Compound; Space group; Case; experimental value; Theory; Remark; Calculated Eg [eV]
Cu0.5Ag0.5AlSe2; No. 122; disordered solid solution; -; HSE06 hybrid DFT; -; 2.20
ZnSiAsP; No. 122; disordered solid solution; -; HSE06 hybrid DFT; -; 1.78
Ba3FeIr2O9; P63/mmc; -; -; r2SCAN meta-GGA; -; 0.00
Ge0.857Pb0.143Te; No. 160; disordered solid solution; -; HSE06 hybrid DFT; -; 0.86
Ag0.1Cu0.9GaO2; No. 166; disordered solid solution; -; HSE06 hybrid DFT; -; 2.37
Ca0.65Sr0.35MoO4; No. 88; disordered solid solution; -; HSE06 hybrid DFT; -; 5.00
GdAtBr2; No. 12; -; -; r2SCAN+rVV10; -; 2.69
La0.875Y0.125ScO3; No. 62; disordered solid solution; -; HSE06 hybrid DFT; -; 5.88
AgAl0.375Ga0.625Se2; No. 122; disordered solid solution; -; HSE06 hybrid DFT; -; 1.70
scandium(III) telluride; No. 70; -; -; r2SCAN+rVV10; -; 0.24
W3O7(PO4); No. 19; -; -; r2SCAN+U; -; 0.00
Na2Pb2O3; No. 12; -; -; r2SCAN+rVV10; -; 1.87
CaNi0.75Fe0.25Si2O6; C2/c; random alloy; -; HSE06 hybrid DFT; -; 3.52
Bi4Te1.5Se1.5; No. 166; disordered solid solution; -; HSE06 hybrid DFT; HSE06's gap comes out narrower than the semilocal one, so one of them is wrong; 0.00
RuSiGe (Ge fraction 0.5); No. 198; disordered solid solution; undoped RuSi0.5Ge0.5 (alloy, P213): band gap 0.2 eV (electrical transport); HSE06 hybrid DFT; -; 0.65
C49 hafnium digermanide; -; -; band gap 0 eV (a metal, no gap); r2SCAN meta-GGA; -; 0.00
Al0.933B0.067N; No. 186; disordered solid solution; -; HSE06 hybrid DFT; -; 5.65
AgIn0.733Al0.267O2; No. 166; disordered solid solution; -; HSE06 hybrid DFT; -; 1.88
Ba1.286Sr0.714In2O5; Ima2, No. 46; random-alloy phase; -; HSE06 hybrid DFT; -; 2.26
Gd0.75Sc0.25AlO3; No. 62; disordered solid solution; -; HSE06 hybrid DFT; -; 6.42
Sr1.476Ca1.524SnO; No. 221; disordered solid solution; -; HSE06 hybrid DFT; -; 0.26
Zn0.5Mg0.5TiO3; R-3; random alloy; -; HSE06 hybrid DFT; -; 4.90
Hf0.259Zr0.741Se2; No. 164; disordered solid solution; -; HSE06 hybrid DFT; -; 1.00
Ca0.625Sr0.375SnO3; No. 62; disordered solid solution; -; HSE06 hybrid DFT; -; 3.90